Computed values

revPBE predicts that SrBaMn2O5 (space group Pmmm) has a calculated bandgap energy of 0.00 eV.
PBE+D3(BJ) gives Cu2ZnSnO4 (space group P4mm) (pressurized to 4 GPa) a mean atomic volume of 12.3 Å³ per atom.
PBEsol gives W2CoB2 (space group Immm) (at 6 GPa) a maximum distance from W to its first-shell neighbors of 2.830 angstrom and a volumetric change of -1.595 %.
PBEsol predicts that YF3 (space group Pm-3m) has a mean atomic volume of 20.3 Å³ per atom. Experiment gives YF3 (Pnma) a volume of 11.95 Å³/atom (diffraction).
PET-OMAD-S (machine-learned potential) gives ordered Ba0.75Sr0.25MoO4 (space group P1) ((010)-plane biaxial strain: +0.75%) a strain energy Es of 0.537 meV per atom and a mean in-plane stress (negative in compression) of 0.739 GPa.
r²SCAN+rVV10 predicts that Pb3C2Ge (space group Cm) (remark: doubtful: it includes the strain energy of another functional's geometry) has a formation energy from the elements of 1.17 eV per atom.
PET-OMAD-S (machine-learned potential) gives RuCo2PdSi8 (space group P4/mmm) (at 2 GPa) a mean atomic volume of 13.6 Å³ per atom.
PBEsol+D3(BJ) gives In2PSb (space group P3m1) (on the lattice of In2AsSb) (remark: doubtful) a density of states N(E) averaged over approximately EF ± 0.2 eV of 0.064 states/eV per atom.